DFT results

1. Ca₂In₆Cd (P3̄m1): DFT (PBEsol) lowest q = 0 optical phonon frequency ν_opt (minus sign if imaginary) 31.42 cm⁻¹
2. Zr2Si (I4/mmm): SevenNet-l3i5 (machine-learned potential) cell volume per atom 20.0 Å^3/atom [measured: Zr2Si (I4/mcm): volume 19.39 Å³/atom (diffraction)]
3. LiInGeSe4 (I-4): r2SCAN meta-GGA E_form -0.73 eV/atom
4. PdAg3 (P63/mmc): r2SCAN meta-GGA cell volume per atom 16.7 Å^3/atom